First-principles data

Crystal & Space group & System & observed & Functional & Remark & Result \\
\hline
HgMgS$_{2}$ & P3m1, trigonal & - & - & HSE06 & - & calculated smallest direct gap 1.683 eV \\
zincblende BP & F$\bar{4}$3m, cubic & +2.25% (001) biaxial strain & unstrained BP (zinc blende, F-43m): highest zone-centre phonon 794 cm⁻¹ (300 K, Raman scattering) & PBEsol & without LO-TO splitting & top zone-centre optical mode 800 cm⁻¹ \\
Mn$_{3}$Ge & P6$_{3}$/mmc, hexagonal & - & - & PBEsol & - & volume per atom 11.5 Å³ per atom \\
Hf$_{6}$C$_{5}$N & C2/m, monoclinic & - & - & PET-OMat-S (machine-learned potential) & - & minimum optical phonon frequency ω$_{min}$ at the Γ point (imaginary modes negative) 121.3 cm⁻¹ \\
MnAu$_{2}$ & I4/mmm, tetragonal & +2.4% (001) biaxial strain & unstrained MnAu2 (I4/mmm): saturation moment per atom 1.16 μB (in a saturating field, field-induced ferromagnetic state, above 20 kOe) & rSCAN & - & magnetic moment 1.41 μB per atom \\
Sn2S2SeTe & - & sheet & - & PBE & doubtful & work function φ 5.03 eV \\
TaP & P-6m2 & on the lattice of MoP & - & PW91 & - & density of states within about 0.2 eV of the Fermi energy 0.152 states/eV per atom; ⟨v$_{F}$⟩ 4.668 10⁵ m/s \\
SnBi$_{2}$Sb$_{2}$Te$_{7}$ & P$\bar{3}$m1, trigonal & at 1 GPa & - & PET-OMat-S+D3(BJ) (machine-learned potential) & - & minimum optical phonon frequency ω$_{min}$ at the Γ point (imaginary modes negative) 20.92 cm⁻¹ \\